RbAuO2 (Cmcm): calculated and measured properties

Density
- measured: 6.2 g/cm³ (KCuO2 type, X-ray diffraction)
- calculated, DFT-PBEsol: 6.059 g/cm³
- calculated, r²SCANh: 6.08 g/cm³
- calculated, DFT-PBE: 5.65 g/cm³
- calculated, r²SCAN+rVV10: 6.34 g/cm³
- calculated, DFT-r2SCAN: 6.03 g/cm³
- calculated, DFT-HSE06: 5.9 g/cm³

Volume
- measured: 20.89 Å³/atom (diffraction)
- calculated, SevenNet-l3i5 (machine-learned potential): 22.85 Å³/atom
- calculated, r²SCANh: 21.48 Å³/atom
- calculated, DFT-PBEsol: 21.54 Å³/atom
- calculated, r²SCAN+D3(BJ): 20.81 Å³/atom
- calculated, DFT-PBE: 23.1 Å³/atom
- calculated, PET-OMAD-S (machine-learned potential): 21.6 Å³/atom
- calculated, r²SCAN+D3(BJ)-ATM: 20.98 Å³/atom
- calculated, MACE-MPA-0 (machine-learned potential): 23.25 Å³/atom
- calculated, WC: 21.81 Å³/atom
- calculated, r²SCAN+rVV10: 20.6 Å³/atom
- calculated, revPBE: 24.7 Å³/atom
- calculated, DFT-HSE06: 22.11 Å³/atom
- calculated, DFT-r2SCAN: 21.65 Å³/atom
- calculated, PET-OMat-S (machine-learned potential): 22.91 Å³/atom